[LAK] rocksalt LiCl, (001) surface, film 7.7 angstroms in thickness: electron affinity χ = 0.81 eV
[PBE] Co2RhIr (space group #25): crystal density = 13.54 g/cc, average nearest-neighbour interatomic distance = 2.577 Å, cell length a = 2.667 Å, cell length b = 4.203 Å, c lattice constant = 4.518 Å, mean Co–neighbor distance (12 nearest neighbors) = 2.612 Å
[PBE+D3(BJ)] BiSbSe2Te (space group #160): computed lowest direct band-gap energy E_dir = 0.318 eV [experiment: BiSbSe2Te (tetradymite solid solution, R-3m): band gap = 0.3 eV (77 K, scanning tunneling spectroscopy)]
[optB88-vdW] ZrTiSi4 (space group #38), (010) surface, film 5.4 angstroms in thickness: density of electronic states g(E) within roughly 0.2 eV on either side of the Fermi level = 0.792 states/eV per atom
[PET-MAD-S 1.6 (machine-learned potential)] zincblende GaSb (space group #216), (110) surface, film 6.5 angstroms in thickness: surface energy γ = 0.58 J/m^2
[GFN1-xTB (tight binding)] Ge5C (space group #2), neutral Ge vacancy (site 4 of 5), supercell of 24 atoms: density of electronic states g(E) within roughly 0.4 eV on either side of the Fermi level = 0.287 states/eV per atom
[PET-OMAD-S+D3(BJ) (machine-learned potential)] beta-Sn3N4 (space group P63/m), (0001) surface, 3.5 Å film: surface energy γ = 1.14 J/m^2
[r2SCAN] ε-TiO, (10-11) surface, film 4.7 angstroms in thickness: WF = 3.33 eV [experiment: TiO (phase not stated): work function = 4.7 eV (photoemission spectroscopy)]
[PET-MAD-S 1.6 (machine-learned potential)] Pd2GeSi (space group P4/mmm), (110) surface, 4.3 Å film: surface energy γ = 0.78 J/m^2
[r2SCAN] ThRhSi3 (space group #107), Al incorporated on the Si sublattice (4-fold site), 1 of 15 replaced: density of electronic states g(E) within roughly 0.4 eV on either side of the Fermi level = 0.340 states/eV per atom
[PBEsol] MnZnS2 (space group #156) (remark: not the ground state): net magnetic moment μ = 1.25 μB/atom
[r2SCAN] ZrBr3 (space group #193), neutral Zr vacancy, 24-atom simulation cell, Zr-rich chemical potentials (remark: doubtful: it includes the strain energy of another functional's geometry): formation energy = 1.56 eV